cesium iron chloride (Cs3Fe2Cl9) (space group P63/mmc, No. 194); r2SCAN+U+rVV10; volume: 28 Å^3/atom; vs observed: volume = 28.79 Å³/atom (diffraction)
LiBeSb (space group P63mc); r2SCAN+rVV10; volume: 17 Å^3/atom; vs observed: volume = 16.78 Å³/atom (diffraction)
magnesium iron fluoride (MgFeF6) (space group P21/c, No. 14); r2SCAN+U; volume: 12 Å^3/atom
lithium barium cadmium arsenide (Li2BaCdAs2) (space group P2/m, No. 10); r²SCAN; volume: 23 Å^3/atom
Sr-Hg-Sn compound SrHgSn (space group P63mc, No. 186); GGA-PBE; volume: 30 Å^3/atom
K2Ta3Se9 (space group Cm); r²SCAN; volume: 31 Å^3/atom
MgCo2S4 (space group R-3m); r²SCAN; volume: 19 Å^3/atom
barium bismuth antimonide (BaBi2Sb) (space group P4/mmm, No. 123); optB86b-vdW; volume: 32 Å^3/atom
La2ICl2 (space group C2/m, No. 12); r2SCAN+rVV10; volume: 33 Å^3/atom
scandium titanium chromium carbide (Sc2TiCrC4) (space group Immm, No. 71), spin-restricted; r²SCAN; volume: 11 Å^3/atom
CrVI2Br2 (space group C2/c); r2SCAN+U+rVV10; volume: 30 Å^3/atom
potassium strontium tungsten oxide (K2SrWO5) (space group Fmm2, No. 42); r²SCAN; volume: 18 Å^3/atom